| compound | symmetry | case | experiment | method | result |
|---|---|---|---|---|---|
| AgCdAlTe$_3$ | Cc | - | - | r²SCAN+rVV10 | E$_{form}$ -0.42 eV atom⁻¹ |
| Mn$_6$Si$_2$B | P$\bar{6}$2m | - | - | r2SCAN meta-GGA | rigidity modulus 104 GPa; Young's modulus (Y) 247 GPa |
| La$_4$Ni$_3$Rh | Pmm2 | - | - | r2SCAN meta-GGA | theoretical density 7.54 g/cm³; energy relative to competing phases 6 meV atom⁻¹; crystal binding energy relative to isolated atoms 4.79 eV atom⁻¹; electronic DOS g(E$_F$) 0.70 per eV per atom |
| YPd$_{15}$Sn$_4$ | P4/mmm | - | - | r2SCAN meta-GGA | volume per atom 16.3 Å^3/atom |
| CsAlS$_2$ | C2/c | - | - | r2SCAN meta-GGA | theoretical density 2.97 g/cm³; energy relative to competing phases -79 meV atom⁻¹; crystal binding energy relative to isolated atoms 4.10 eV atom⁻¹ |
| iron(III) phosphate | Cmcm | - | FePO4 (Pnma): ordered moment 4.15 μB (for Fe, at 2 K, by neutron diffraction, on a powder) | r²SCAN+U | site magnetic moment (max.) 3.98 μB; magnetization 0.00 T; energy of the lowest non-ferromagnetic order relative to the ferromagnetic state -23 meV per magnetic atom |
| LaRhHg | Cmcm | - | - | r2SCAN meta-GGA | bulk modulus K 73 GPa |
| awaruite (FeNi$_3$) | - | - | - | PBEsol+DMFT at 600 K with a fixed double counting | magnetic-ion contribution to the states at the poorer edge of the DMFT gap (0 if there is no gap or a wide band sets it) 0.00 %; DMFT average long-lived local moment per Fe atom 2.56 μB |
| SnSe$_3$ | C2/m | - | - | r²SCAN+rVV10 | calculated bandgap energy 0.00 eV |
| CaMnFeGe$_2$ (103) | P4/nmm | - | - | r2SCAN meta-GGA | E$_{vac}$ − E$_F$ 4.06 eV |
| NiIn$_5$ (011) | Pmma | spin-unpolarized | - | r2SCAN meta-GGA | specific surface energy 0.53 J/m2 |
| Mn$_3$Fe (012) | Pmmm | - | - | r2SCAN meta-GGA | specific surface energy 1.92 J/m2 |
| antifluorite disodium oxide | - | - | formation enthalpy -414.22 kJ/mol (298.15 K) | r2SCAN meta-GGA | E$_{form}$ -1.38 eV atom⁻¹ |
| cubic antiperovskite Ca$_3$AsN | - | - | - | HSE06 hybrid DFT | calculated bandgap energy 1.50 eV |
| CsCuO | Cmcm | - | - | r2SCAN meta-GGA | net spin moment 0.00 μB/atom |
| NaZnP | P4/nmm | - | - | LAK | E$_{form}$ -0.55 eV atom⁻¹ |
| AgTiF6 | P-1 | transition: Néel | - | HSE06 fit to orders, Monte Carlo | Néel temperature T$_N$ from a fit to HSE06 energies of magnetic orderings 6 K |
| SrTiN$_2$ | P4/nmm | - | - | r2SCAN meta-GGA | exothermicity of the O$_2$ uptake reaction 7.26 eV per molecule; first-step O$_2$ uptake by mass 19.6 % |
| Zn5Se4S | R3m | - | - | r2SCAN meta-GGA | net spin moment 0.00 μB/atom |
| Sr2CeMnO6 | P21/c | - | - | HSE06 hybrid DFT | HSE06 mean altermagnetic band splitting 0.016 eV |
| rhombohedral aluminium carbide | R$\bar{3}$m | - | formation enthalpy -209 kJ/mol (298 K) | the RPA on formation and cohesion (on r²SCAN's orbitals) | formation energy in the random phase approximation -0.30 eV atom⁻¹; RPA atomization energy per atom 5.19 eV atom⁻¹ |
| DyNiGa | Pnma | - | - | r2SCAN meta-GGA | E$_{form}$ -0.68 eV atom⁻¹ |
| Ga$_4$NbO$_8$ | C2/m | - | - | HSE06 hybrid DFT | calculated bandgap energy 1.47 eV |
| Rb$_3$(CO$_3$)F | R$\bar{3}$c | - | - | r²SCAN+rVV10 | net spin moment 0.00 μB/atom |
| HoCuAl | P$\bar{6}$2m | - | - | r2SCAN meta-GGA | volume per atom 18.6 Å^3/atom |
| sodium metaphosphate | P$\bar{1}$ | - | - | HSE06 hybrid DFT | calculated bandgap energy 7.20 eV |
| Ca$_3$NBr$_3$ (10$\bar{2}$) | P2$_1$/m | - | - | r²SCAN+rVV10 | specific surface energy 0.34 J/m2 |
| LaSnBi (010) | Cmcm | - | - | r2SCAN meta-GGA | specific surface energy 0.87 J/m2 |
| CeNiBi | F$\bar{4}$3m | - | - | HSE06 hybrid DFT | calculated bandgap energy 0.48 eV |
| K2LiRuH6 | P-3m1 | - | - | r2SCAN meta-GGA | rigidity modulus 10 GPa; Young's modulus (Y) 25 GPa |
| Cs$_4$InI$_5$ (110) | I4 | - | - | r²SCAN+rVV10 | specific surface energy 0.17 J/m2 |
| LaIrO$_3$ | Pnma | - | - | r2SCAN meta-GGA | E$_{form}$ -2.23 eV atom⁻¹ |